First-principles data

r²SCAN predicts that Sn3PdCa (I4mm, tetragonal) (NM calculation) has a density of 6.54 g/cm³, a cohesive energy of 3.68 eV/atom and a states at Fermi level of 0.29 per eV per atom.
Experiment gives Cu2CsCl3 (Cmcm) a volume of 26.32 Å³/atom (diffraction). r²SCAN+rVV10 predicts that Cu2CsCl3 (Cmcm, orthorhombic) has a volume of 24.4 Å³ per atom.
rev-vdW-DF2 gives SnPbTe2 (R-3m, rhombohedral) a theoretical least direct gap of 0.39 eV.
r²SCAN gives AlCu4Y (Cmmm, orthorhombic) a shear modulus of 55 GPa and a Young's modulus of 144 GPa.
AFQMC on cohesion (against r²SCAN+rVV10) gives Ca4P2O (I4/mmm, tetragonal) a correction by AFQMC to the cohesive energy of -0.35 eV per atom.
the RPA on formation and cohesion (on r²SCAN's orbitals) gives Ag2CaGe2 (I4/mmm, tetragonal) a cohesive energy by the RPA of 3.20 eV per atom and a formation energy by the RPA of -0.24 eV per atom.
r²SCAN+rVV10 gives In5Te (Cm) a net moment of 0.00 μB per atom.
r²SCAN predicts that the (103) surface of Sc2CoZn (P4/mmm) has a surface energy of 1.63 J/m².
HSE predicts that cubic antiperovskite Li3SeF has a theoretical band gap of 5.01 eV.
r²SCAN predicts that CrTi4Ge3 (I4/mcm, tetragonal) has a density of 6.23 g/cm³, an energy above competing phases of 21 meV/atom, a cohesive energy of 4.86 eV/atom and a states at Fermi level of 0.56 per eV per atom.
r²SCAN gives PtBaH4 (Immm, orthorhombic) a volume of 14.2 Å³ per atom.
In the lab, Mg2GeO4 (Fd-3m) shows a volume of 10.01 Å³/atom (diffraction). r²SCAN, at 300 K with vibrations predicts that Mg2GeO4 (Fd-3m) has a volume at 300 K with vibrations by r2SCAN of 10.14 Å³ per atom.
r²SCAN gives the (001) face of orthorhombic NiGe (NM calculation) a surface energy of 1.46 J/m².
r²SCAN predicts that Sc3HgN (Pm-3m) has an energy of formation of -1.24 eV per atom.
r²SCAN gives the (112) face of Cd5Au2Sr (Immm, orthorhombic) a work function of 3.69 eV.
r²SCAN gives the (11-20) face of MnCd2Te3 (P3m1, trigonal) a surface energy of 0.30 J/m².